Computed values

r²SCAN gives tetragonal SrVBi$_2$ (space group I4/mmm) a magnetization M of 0.7 μB/atom. PET-OMat-S+D3(BJ) (machine-learned potential) gives Cd2PI (space group R3m) (-1.5% biaxial strain in the (0001) plane) a lowest Γ-point phonon frequency excluding acoustic modes (imaginary reported as negative) of 20.52 cm⁻¹. GGA-PBEsol gives orthorhombic TaCr$_2$CN$_2$ (space group Amm2) a density of states within about 0.2 eV of the Fermi energy of 0.421 states/eV per atom, a degree of spin polarisation around E$_F$ of 29.40 % and a maximum atom-resolved spin moment of 0.363 μB. Experimentally, InSe (P63/mmc) has a highest zone-centre phonon of 227 cm⁻¹ (micro-Raman at room temperature). PET-MAD-S 1.6+D3(BJ) (machine-learned potential) gives beta-InSe (remark: without LO-TO splitting) a top zone-centre optical mode of 234 cm⁻¹. GGA-PBEsol gives orthorhombic Sc$_2$AlN$_3$ (space group Immm) (+1.5% (001) biaxial strain) a mean atomic volume of 11 A^3/atom. r²SCAN predicts that CdCo7O8 (space group Cm) has a maximum atom-resolved spin moment of 2.570 μB. GGA-PBE predicts that orthorhombic Nb$_2$FeGe$_4$ (space group Cmcm) has a mean atomic volume of 16 A^3/atom. CHGNet 0.3.0 (machine-learned potential) predicts that BaYCuCoO5 (space group P4mm) (+3% uniaxial strain along [100], other dimensions held) has an elastic strain energy of 5.942 meV atom⁻¹ and a uniaxial stress σ (positive in tension) of 4.540 GPa.